DFT results

| Compound | Space group | System | Functional | Remark | Result | experiment |
|---|---|---|---|---|---|---|
| rhombohedral BaSiF | R-3m, no. 166 | - | DFT-PBEsol | - | E_f -2.06 eV atom⁻¹ | - |
| monoclinic La₄WAs₂Te | P2/m, no. 10 | - | r²SCAN+SOC | - | electronic density of states near the Fermi level (within about 0.2 eV) 0.998 states/eV per atom | - |
| C2H4O2SSe | Pc | at 6 GPa | r²SCAN+D3(BJ) | - | computed lowest direct band-gap energy E_dir 3.290 eV | - |
| cubic Cu₆GeWSe₈ | F-43m, no. 216 | - | DFT (r2SCAN) | doubtful: the gap is so narrow that the bands may be inverted | hole eff. mass (directional harmonic avg.) 0.229 m₀ | - |
| tetragonal ordered Hf₂Pt₂Al₀.₅In₀.₅Sb | I-4, no. 82 | - | DFT (r2SCAN) | - | strong-absorption edge at α = 10 × 10⁴ cm⁻¹ 1.958 eV; reflectance (589 nm) 46.55 %; real part of the complex refractive index at 589 nm 5.177; optical constant k at λ = 589 nm 0.766; real part of the complex refractive index at 193 nm 2.257; optical constant k at λ = 193 nm 2.432 | - |
| murdochite-type Mg₆MnO₈ | - | - | DFT (r2SCAN) | - | computed band gap 2.94 eV | - |
| triclinic C₃H₆N₁₀Te₃ | P1, no. 1 | at a pressure of 2 GPa | DFT (LDA) | - | electronic density of states near the Fermi level (within about 0.4 eV) 0.142 states/eV per atom | - |
| hexagonal Sr₃MnN₃ | P6₃/m, no. 176 | ferromagnetic | mBEEF | - | electronic density of states near the Fermi level (within about 0.4 eV) 0.401 states/eV per atom; spin polarization near the Fermi level 65.57 %; largest local magnetic moment (spin contribution) 1.442 Bohr magnetons | - |
| tetragonal CaNi₂AlGa | I-4m2, no. 119 | - | MACE-MPA-0 (machine-learned potential) | - | cell volume per atom 16.9 A^3/atom | - |
| ZrFeBC | P4/nmm | - | DFT-PBEsol | not the ground state | computed band gap 0.00 eV | - |
| orthorhombic MnS₂ | Fmm2, no. 42 | - | r²SCAN-L | - | reflectance (589 nm) 31.94 %; real part of the complex refractive index at 589 nm 3.091; optical constant k at λ = 589 nm 1.196; real part of the complex refractive index at 193 nm 1.359; optical constant k at λ = 193 nm 1.218 | MnS2 (hauerite, Pa-3): refractive index = 2.69 (single crystal, at 671 nm, lithium light) |
| rhombohedral CdGa₄Sb₄Se | R3m, no. 160 | (0001) biaxial strain, ε = +0.8% | hybrid DFT (HSE06) | - | computed lowest direct band-gap energy E_dir 0.724 eV; ΔE vs. the undeformed cell 1.129 meV atom⁻¹; direction-averaged in-plane stress σip (positive for tension) 0.928 GPa | - |
| PdTeSe | P-3m1 | - | r²SCAN+D3(BJ) | - | elastic stiffness coefficient c33 74.25 GPa; elastic stiffness coefficient c44 11.48 GPa; polycrystalline Poisson's ratio ν (Hill average) 0.358 | - |
| orthorhombic TiCr₂NbO₈ | C222, no. 21 | at a pressure of 1.5 GPa | DFT (r2SCAN) | - | magnetic moment per atom 0.42 μB per atom | - |
| tetragonal Ni₅Au₂Sb | I4/mmm, no. 139 | in the Ni₅Mn₂Sb lattice | hybrid DFT (HSE06) | - | computed band gap 0.00 eV | - |
| monoclinic WPO₅ | C2/c, no. 15 | - | PET-MAD-S 1.6 (machine-learned potential) | doubtful: it relaxed to a cell whose proportions differ from the given one's by over 8% | bulk modulus K 76 GPa | - |
| tetragonal NiAg₆Al | P4/mmm, no. 123 | - | DFT-PBEsol | - | computed band gap 0.00 eV | - |
| Hg3S2Te | P63mc | - | DFT (r2SCAN) | - | Hill shear modulus 12.89 GPa; Young's modulus E in the Hill approximation 35.61 GPa; elastic stiffness coefficient c11 67.39 GPa; elastic stiffness coefficient c12 43.69 GPa; elastic stiffness coefficient c13 35.75 GPa; elastic stiffness coefficient c33 83.28 GPa | - |
| SnPb2TeO4Br2 | Amm2 | -2.4% biaxial strain in the (100) plane | hybrid DFT (HSE06) | - | cell volume per atom 19.7 A^3/atom | - |
| W2IrRh3Al2 | Cmcm | - | OFR2 | - | electronic density of states near the Fermi level (within about 0.4 eV) 0.350 states/eV per atom | - |
| orthorhombic SiSSe | P222₁, no. 17 | - | rev-vdW-DF2 | - | cell volume per atom 23.0 A^3/atom | - |
| C5N4 | R3c | at 3 GPa | GLLB-SC | - | computed lowest direct band-gap energy E_dir 8.229 eV | - |
| hexagonal Pd₅AuIn₃ | P6₃/mcm, no. 193 | at a pressure of 2.5 GPa | vdW-DF2 | - | electronic density of states near the Fermi level (within about 0.4 eV) 0.396 states/eV per atom | - |
| orthorhombic Y₂Sn₃ | Cmcm, no. 63 | - | hybrid DFT (HSE06) | - | electronic density of states near the Fermi level (within about 0.2 eV) 0.439 states/eV per atom | - |
| orthorhombic SiPtGe | Pnma, no. 62 | - | DFT (r2SCAN) | - | electronic density of states near the Fermi level (within about 0.4 eV) 0.395 states/eV per atom | - |
| alpha-PbO2-type SnO₂ | - | -2.4% [001] uniaxial strain | hybrid DFT (HSE06) | - | computed lowest direct band-gap energy E_dir 3.285 eV; median energy of optical excitations 11.29 eV; ΔE vs. the undeformed cell 5.423 meV atom⁻¹; uniaxial stress (tension positive) -5.913 GPa | SnO2 (Pbcn): band gap = 3.74 eV (film, optical transmission) |
| monoclinic HfSi₂O₆ | C2, no. 5 | in the TiSi₂O₆ lattice | PBE0 | - | computed band gap 7.87 eV | - |
| monoclinic Co₂AgPd | P2₁/m, no. 11 | - | DFT-PBEsol | - | magnetic moment per atom 0.93 μB per atom | - |
| tetragonal Mn₅ZnGa₄ | P4/mmm, no. 123 | (001) biaxial strain, ε = +2.4% | DFT-PBEsol | - | perpendicular strain ε⊥ along the (001) normal -3.203 % | - |
| orthorhombic Ga₃AlNP₃ | Amm2, no. 38 | - | MN12-SX | - | computed lowest direct band-gap energy E_dir 0.373 eV | - |
| orthorhombic RuAl₂ | Cmcm, no. 63 | - | r²SCAN+SOC | - | electronic density of states near the Fermi level (within about 0.2 eV) 0.326 states/eV per atom; relative total energy (Fddd phase taken as zero) 84.66 meV atom⁻¹ | - |
| MnCo2Ge | Fm-3m | +2% biaxial strain in the (111) plane, other dimensions held | hybrid DFT (HSE06) | - | electronic density of states near the Fermi level (within about 0.2 eV) 0.592 states/eV per atom; spin polarization near the Fermi level -48.21 %; largest local magnetic moment (spin contribution) 3.742 Bohr magnetons; ΔE vs. the undeformed cell 4.679 meV atom⁻¹; direction-averaged in-plane stress σip (positive for tension) 3.169 GPa | unstrained MnCo2Ge (Fm-3m): ordered moment = 3.25 μB (for Mn, XMCD) |